GdBi [Fm-3m], +0.8% biaxial strain in the (111) plane by PBEsol => atomic volume 31 Å3/atom
LuGaAlN3 [Imm2] by MACE-MPA-0 (machine-learned potential) => atomic volume 11 Å3/atom
cubic PbHfO3 [Pm-3m] by r2SCAN => atomic volume 14 Å3/atom [lab value: PbHfO3 (Pbam): volume = 14.10 Å³/atom (100 K, diffraction)]
B2 PtSc [#221] by MS2 => atomic volume 18 Å3/atom [lab value: volume = 17.45 Å³/atom (diffraction)]